Computed values

1. triclinic In3Ga4PAs6 (P1, no. 1): DFT (r2SCAN) a-axis length 4.117 Å, cell parameter along the b axis 9.225 Å, length of lattice vector c 10.08 Å
2. tetragonal HfZrNb4Al8 (P4/mmm, no. 123): DFT-PBEsol electronic density of states near the Fermi level (within about 0.4 eV) 0.437 states/eV per atom, energy of mixing ΔE_mix (reference states: ZrNb2Al4 and HfNb2Al4, both in space group I4/mmm) -0.093 meV/atom
3. monoclinic Hf5TiRh8In2 (P2/m, no. 10): DFT-PBEsol enthalpy of formation -0.79 eV atom⁻¹
4. PtTeSeS3 (P-1): hybrid DFT (HSE06) calculated VBM–CBM gap 0.62 eV
5. orthorhombic Pd3Au4(010) (Immm, no. 71), film thickness 3.9 Å: MS0 electronic density of states near the Fermi level (within about 0.2 eV) 0.637 states/eV per atom
6. hexagonal BaAgP (P63/mmc, no. 194): SevenNet-l3i5 (machine-learned potential) atomic volume 26.8 Å3/atom; vs expt.: volume 25.76 Å³/atom (diffraction)
7. trigonal In3AlAs4(11-20) (P3m1, no. 156), film thickness 8.4 Å: optPBE-vdW ionization energy 5.36 eV
8. orthorhombic HfRhAs(001) (Pnma, no. 62), film thickness 11.3 Å: hybrid DFT (HSE06) calculated VBM–CBM gap 0.00 eV
9. tetragonal Zr4IrGa(100) (I422, no. 97), film thickness 16.5 Å: DFT-PBEsol vacuum work function 3.42 eV
10. rhombohedral Hg2Zn3S3Se2 (R3m, no. 160), substitutional Br on the Se site (Br(Se)) (site 1 of 2), substitution level 1/8: DFT-PBEsol energy of substitution 0.22 eV
11. beta-zinc(II) oxalate, substitutional Cd on the Zn site (Cd(Zn)), substitution level 1/4: DFT (LDA) (remark: doubtful: it includes the strain energy of another functional's geometry) energy of substitution 0.95 eV
12. monoclinic Co8B3C (C2/m, no. 12): DFT-PBEsol calculated VBM–CBM gap 0.00 eV
13. hexagonal ScZr2Zn6(10-10) (P6/mmm, no. 191), film thickness 6.4 Å: DFT (r2SCAN) vacuum work function 4.35 eV
14. hexagonal SrAg3Ga2 (P6/mmm, no. 191): WC electronic density of states near the Fermi level (within about 0.4 eV) 0.448 states/eV per atom
15. In3Se2S2 (Imma): DFT (r2SCAN) (remark: doubtful: the cell and its end members may not have kept one structure) energy of mixing ΔE_mix (reference states: In3S4 and In3Se4, both in space group Fd-3m) 5.418 meV/atom
16. Au2Sb (P63/mmc), (11-20) surface, 6.2 Å film: hybrid DFT (HSE06) vacuum work function 4.64 eV
17. cubic RhIn2(111) (Fm-3m, no. 225), film thickness 14.5 Å: hybrid DFT (HSE06) (remark: doubtful) electronic density of states near the Fermi level (within about 0.2 eV) 0.493 states/eV per atom
18. trigonal Ru2Cu7Al3 (P3m1, no. 156), neutral missing Cu atom (v(Cu)) (next to 4 Al, 7 Cu and 3 Ru), periodic cell with 36 atoms: optB88-vdW electronic density of states near the Fermi level (within about 0.4 eV) 0.491 states/eV per atom
19. cubic dimagnesium silicide (Fm-3m, no. 225), neutral Mg-on-Si antisite defect (Mg(Si)), periodic cell with 48 atoms: DFT (r2SCAN) (remark: doubtful: the moment doesn't fit the electron count, so bands are partly filled on this k-mesh) net spin magnetization integrated over the cell 0.888 μB, largest local spin magnetic moment μ_spin 0.038 μB
20. monoclinic Sr2Y2Au2Se3S3 (Pm, no. 6): SOGGA11 atomic volume 25.8 Å3/atom
21. cubic V14PdIr (Pm-3m, no. 221): DFT (r2SCAN) density 7.903 g/cm3, average nearest-neighbour interatomic distance 2.570 Å, a-axis length 5.968 Å, mean bond length at the Ir site for 8-fold coordination 2.556 Å, mean bond length at the Pd site for 8-fold coordination 2.613 Å
22. YCuSTe (P21/c), (010) surface, 7.4 Å film: hybrid DFT (HSE06) ionization energy 5.45 eV
23. tetragonal GeSi7 (I-42m, no. 121), substitutional P on the Si site (P(Si)) (site 2 of 3), substitution level 1/28: DFT-PBEsol calculated widest band gap in the vicinity of the Fermi level 0.345 eV, calculated gap between the highest occupied and lowest unoccupied levels 0.000 eV
24. trigonal CrMo3C2N2 (P3m1, no. 156), neutral missing Mo atom (v(Mo)) (next to 6 C), 32-atom cell, μ_i = μ_i(pure element): PET-MAD-S 1.6 (machine-learned potential) E_form 3.83 eV